We ran LDA on LuCo4Ga [F-43m] and found that its density of states within about 0.2 eV of the Fermi level is 1.386 states/eV per atom, its spin polarisation near the Fermi level is -53.20 % and its largest spin moment on one atom is 0.728 μB.

When ordered Hf<sub>0.5</sub>Zr<sub>0.5</sub>N [I4<sub>1</sub>/amd, no. 141] is calculated with AM05, the density of states within about 0.2 eV of the Fermi level is 0.304 states/eV per atom.

When VTa<sub>5</sub>C<sub>3</sub> [P3m1, no. 156] is calculated with LDA, the density of states within about 0.2 eV of the Fermi level is 0.289 states/eV per atom.

We ran HSE06 on Ni3Ge [I4/mmm] and found that its density of states within about 0.2 eV of the Fermi level is 0.352 states/eV per atom and its mean Fermi velocity is 6.755 10⁵ m/s.

We ran TM on NbTa<sub>2</sub>AsP<sub>2</sub> [Amm2, no. 38] (-1% uniaxial strain along [001]) and found that its density of states within about 0.2 eV of the Fermi level is 0.157 states/eV per atom, its energy relative to the unstrained cell is 1.171 meV/atom and its uniaxial stress, positive in tension is -2.169 GPa.

We ran HSE06 on rock-salt columbium carbide (-1% biaxial strain in the (110) plane) and found that its density of states within about 0.2 eV of the Fermi level is 0.289 states/eV per atom, its mean Fermi velocity is 10.09 10⁵ m/s, its energy relative to the unstrained cell is 4.342 meV/atom and its mean in-plane stress, positive in tension is -6.691 GPa.

When Hf2PdCu2 [I4/mmm] is calculated with AM05, the density of states within about 0.2 eV of the Fermi level is 0.896 states/eV per atom.

We ran LDA on SnScTe [P4/nmm, no. 129] and found that its density of states within about 0.2 eV of the Fermi level is 0.493 states/eV per atom, its shear modulus (Hill average) is 42.89 GPa, its Young's modulus (Hill average) is 107.5 GPa, its elastic constant C11 is 135.2 GPa, its elastic constant C12 is 60.86 GPa and its elastic constant C13 is 34.63 GPa.

When Ga<sub>5</sub>RuLa [P4/mmm, no. 123] is calculated with PBEsol (remark: doubtful), the density of states within about 0.2 eV of the Fermi level is 0.349 states/eV per atom.

When AlNi<sub>2</sub> [Cmc2<sub>1</sub>, no. 36] (at 10 GPa) is calculated with HSE06, the density of states within about 0.2 eV of the Fermi level is 0.393 states/eV per atom.

We ran PBEsol+SOC on Cu<sub>2</sub>YMg [P4/mmm, no. 123] and found that its density of states within about 0.2 eV of the Fermi level is 0.557 states/eV per atom.

When AgInSn2 [P4/mmm] (+4.5% shear strain between [100] and [001]) is calculated with HSE06, the density of states within about 0.2 eV of the Fermi level is 0.329 states/eV per atom, the mean Fermi velocity is 10.20 10⁵ m/s and the shear stress is 0.463 GPa.

When TiMo5 [Cmmm] is calculated with r2SCAN+SOC, the density of states within about 0.2 eV of the Fermi level is 0.444 states/eV per atom.

When AlNiTa [P-6m2, no. 187] is calculated with HSE06, the density of states within about 0.2 eV of the Fermi level is 0.588 states/eV per atom and the mean Fermi velocity is 2.859 10⁵ m/s.

When YScInGa [F-43m] is calculated with rev-vdW-DF2, the density of states within about 0.2 eV of the Fermi level is 0.559 states/eV per atom and the mean Fermi velocity is 3.826 10⁵ m/s.

We ran PBEsol on fcc iridium [Fm-3m, no. 225] and found that its density of states within about 0.2 eV of the Fermi level is 0.913 states/eV per atom, its mean Fermi velocity is 7.899 10⁵ m/s, its Drude plasma energy (mean over directions) is 10.71 eV and its resistivity times mean free path, ρλ (mean over directions) is 3.699 10⁻¹⁶ Ω m². In experiments on Ir (Fm-3m), the product of resistivity and mean free path is 3.8 10⁻¹⁶ Ω m² (film, 295 K, by Fuchs' model, Fuchs-Sondheimer fit of resistivity against thickness).

We ran MS0 on CuIr [P4/nmm, no. 129] and found that its density of states within about 0.2 eV of the Fermi level is 0.654 states/eV per atom and its mean Fermi velocity is 3.575 10⁵ m/s.

When Li<sub>2</sub>AuHf [F-43m, no. 216] is calculated with SCAN, the density of states within about 0.2 eV of the Fermi level is 1.198 states/eV per atom and the mean Fermi velocity is 1.457 10⁵ m/s.

When TaRuC [P-62m] (on the lattice of ZrRuC) is calculated with HSE06, the density of states within about 0.2 eV of the Fermi level is 0.449 states/eV per atom.

We ran LDA+SOC on W4MoC4 [I4/m] and found that its density of states within about 0.2 eV of the Fermi level is 0.555 states/eV per atom.

When AgCuZnGeTe4 [I-4] (+1.5% biaxial strain in the (001) plane, other dimensions held) is calculated with r2SCAN, the density of states within about 0.2 eV of the Fermi level is 0.080 states/eV per atom, the energy relative to the unstrained cell is 4.240 meV/atom and the mean in-plane stress, positive in tension is 1.504 GPa.

We ran r2SCAN on BaSrPt2Ge6 [Amm2] (-1.5% uniaxial strain along [001], other dimensions held) and found that its density of states within about 0.2 eV of the Fermi level is 0.317 states/eV per atom.

When AgInSn [Amm2] is calculated with PBEsol, the density of states within about 0.2 eV of the Fermi level is 0.390 states/eV per atom, the mean Fermi velocity is 10.10 10⁵ m/s, the shear modulus (Hill average) is 17.11 GPa, the Young's modulus (Hill average) is 47.10 GPa, the Drude plasma energy (mean over directions) is 7.891 eV and the resistivity times mean free path, ρλ (mean over directions) is 9.791 10⁻¹⁶ Ω m².

We ran LDA (VWN) on Cu<sub>3</sub>Ir<sub>2</sub>Pt [P-6m2, no. 187] (on the lattice of PtNi2Cu3) and found that its density of states within about 0.2 eV of the Fermi level is 0.969 states/eV per atom.

When Cr2CSn [P63/mmc] (on the lattice of V2CSn) is calculated with MS1, the density of states within about 0.2 eV of the Fermi level is 0.487 states/eV per atom, the spin polarisation near the Fermi level is -7.25 % and the largest spin moment on one atom is 1.576 μB.

When Pt2SiGe3 [P3m1] (on the lattice of Sn2SiGe3) is calculated with PBEsol (remark: doubtful: a control may not isolate what it is meant to, or may not be quite as described), the density of states within about 0.2 eV of the Fermi level is 0.389 states/eV per atom.

When NbHfCo<sub>4</sub>Si<sub>4</sub> [Cmmm, no. 65] (+2.4% uniaxial strain along [100]) is calculated with PBEsol, the density of states within about 0.2 eV of the Fermi level is 0.526 states/eV per atom, the energy relative to the unstrained cell is 7.245 meV/atom and the uniaxial stress, positive in tension is 7.244 GPa.

We ran HISS on AgAuSn [I4mm] and found that its density of states within about 0.2 eV of the Fermi level is 0.240 states/eV per atom and its mean Fermi velocity is 12.26 10⁵ m/s.

When NiYGe [P4/nmm, no. 129] is calculated with r2SCAN, the density of states within about 0.2 eV of the Fermi level is 0.842 states/eV per atom, the Drude plasma energy (mean over directions) is 3.105 eV, the Drude plasma energy (in the basal plane) is 3.369 eV, the resistivity times mean free path, ρλ (mean over directions) is 15.47 10⁻¹⁶ Ω m², the resistivity times mean free path, ρλ (in the basal plane) is 12.64 10⁻¹⁶ Ω m² and the resistivity times mean free path, ρλ (along c) is 28.01 10⁻¹⁶ Ω m².

When beryllium (Be) [P6<sub>3</sub>/mmc, no. 194] (+1.8% shear strain between [0001] and [11-20]) is calculated with MN12-SX, the density of states within about 0.2 eV of the Fermi level is 0.054 states/eV per atom.

We ran PBEsol on PdTi<sub>8</sub> [I4/mmm, no. 139] and found that its density of states within about 0.2 eV of the Fermi level is 1.728 states/eV per atom.

When ZrY<sub>2</sub>N<sub>3</sub> [P-3m1, no. 164] (at 8 GPa) is calculated with PBEsol, the density of states within about 0.2 eV of the Fermi level is 0.183 states/eV per atom.